First-principles data

Within GGA-PBEsol, Cs2NaLi2Br5 (space group P1) (+1.5% uniaxial strain along [100]) (remark: doubtful: the cell's symmetry or starting geometry may have kept it from a lower structure) is found to have a hole effective mass (harmonic mean over directions) of 1.772 m₀, an E(ε) − E(0) of 0.308 meV/atom and a tension-positive uniaxial stress of 0.208 GPa. CrVB2 (space group Amm2) (+2.25% biaxial strain in the (001) plane) was studied in r²SCAN, where its DOS within ~0.2 eV of EF equals 0.543 states/eV per atom, its average vF equals 3.531 10⁵ m/s, its E(ε) − E(0) equals 17.36 meV/atom and its mean in-plane normal stress in the tension-positive convention equals 14.08 GPa. Al6CuIr3 (space group P3m1) (-1% biaxial strain in the (0001) plane) was studied in GGA-PBEsol, where its DOS within ~0.2 eV of EF equals 0.379 states/eV per atom, its E(ε) − E(0) equals 2.912 meV/atom and its mean in-plane normal stress in the tension-positive convention equals -3.041 GPa. VTaZr2Ge2 (space group Immm) was studied in AM05, where its volume equals 17.3 Å^3/atom. InSb4Te7 (space group P-3m1) (+1.6% biaxial strain in the (0001) plane) was studied in optB88-vdW, where its computed energy band gap equals 0.00 eV. Within GGA-PBEsol, ordered Si0.125Ge0.875P2 (space group R-3) is found to have a DOS within ~0.4 eV of EF of 0.237 states/eV per atom. Cl (space group Pbca) (at 8 GPa) was studied in HSE12s, where its computed energy band gap equals 3.52 eV. Within r²SCAN, Al2AgCuS3Te (space group P1) (P1 order with 50% unlike pairs) is found to have a formation energy from the elements of -0.72 eV per atom. MgSiB4 (space group Immm) was studied in r²SCAN, where its DOS within ~0.4 eV of EF equals 0.139 states/eV per atom and its configurational energy (P6/mmm ordering taken as zero) equals -21.67 meV/atom. Hf2ZrSnS8 (space group P2/m) was studied in GW (G0W0 from PBEsol), where its computed energy band gap equals 1.14 eV. Within PET-OMat-S (machine-learned potential), MoBaSe3 (space group Pm-3m) is found to have a Voigt–Reuss–Hill shear modulus of 20.01 GPa, an aggregate Young's modulus Y (VRH) of 54.39 GPa, a C11 of 82.55 GPa, a C12 of 55.29 GPa, a C44 of 25.88 GPa and an isotropic Poisson ratio (VRH) of 0.359. In4Al8Fe9 (space group P1) (+0.75% biaxial strain in the (100) plane) was studied in GGA-PBEsol, where its volume equals 14.4 Å^3/atom. Sr2AgSb (space group Fm-3m) was studied in HSE (remark: doubtful: the gap is so narrow that the bands may be inverted), where its electron band mass equals 0.15 m₀. PbNiAg2O4 (space group P2/m) was studied in HISS (remark: not the ground state), where its total magnetic moment per atom equals 0.25 Bohr magnetons per atom. Within MACE-MPA-0 (machine-learned potential), ordered Mg0.25Zn0.75Pt (space group I4/mmm) is found to have a formation energy from the elements of -0.65 eV per atom. Within r²SCAN, ZnCd3S2Te2 (space group R3m) (-1% biaxial strain in the (0001) plane) is found to have an E(ε) − E(0) of 1.635 meV/atom and a mean in-plane normal stress in the tension-positive convention of -0.934 GPa. Within GGA-PBEsol, HoCoC (space group P42/mmc) (at 2.5 GPa) is found to have a volume strain εV of -1.822 %. InZnRh4Sc2 (space group R-3m) was studied in r²SCAN+rVV10, where its formation energy from the elements equals -0.88 eV per atom. Within r²SCAN+D3(BJ), ordered In0.75Ga0.25Se (space group R3m) (+2% biaxial strain in the (0001) plane) is found to have a volume of 29.0 Å^3/atom. WCo4NiSi9 (space group R3m) was studied in HISS, where its DOS within ~0.4 eV of EF equals 0.212 states/eV per atom. Within r²SCAN, Ba3Sr3Cr5O15 (space group P1) is found to have a total magnetic moment per atom of 0.46 Bohr magnetons per atom. TiZnN2 (space group P3m1) was studied in HSE, where its computed energy band gap equals 2.15 eV. Ta6PbC3Ge4 (space group R3m) was studied in r²SCAN, where its volume equals 18.0 Å^3/atom. Within GGA-PBEsol, NiCoHfSi2 (space group Cccm) (+1.2% biaxial strain in the (001) plane) is found to have a volume of 13.3 Å^3/atom. Within LDA, Ga4NP2As (space group Pm) (remark: doubtful: it includes the strain energy of another functional's geometry) is found to have a formation energy from the elements of -0.30 eV per atom. Within SevenNet-l3i5 (machine-learned potential), Ag2AsOF5 (space group Imm2) (-2% biaxial strain in the (001) plane) is found to have an E(ε) − E(0) of 2.981 meV/atom and a mean in-plane normal stress in the tension-positive convention of -1.309 GPa. Within HSE, SnSi6C3 (space group R3m) is found to have a computed energy band gap of 0.00 eV. AuIr3Hf4 (space group Pm) was studied in LDA, where its DOS within ~0.2 eV of EF equals 0.643 states/eV per atom. In experiments on MoSe2 (R3m), the optical gap is 1.54 eV (nanostructure, 1 layer, photoluminescence). Within rev-vdW-DF2, 3R-MoSe2 (space group R3m) (-1% uniaxial strain along [0001]) is found to have a computed energy band gap of 0.77 eV. Within SG4, Mg2PbHg4Se7 (space group R3m) is found to have a formation energy from the elements of -0.45 eV per atom. Within r²SCAN, Cu6Ga (space group R-3m) is found to have a volume of 11.9 Å^3/atom. Within HISS, Ni3In (space group Pm-3m) (+3.6% shear strain between [110] and [001]) (remark: doubtful) is found to have an E(ε) − E(0) of -198.9 meV/atom and a τ of 3.352 GPa.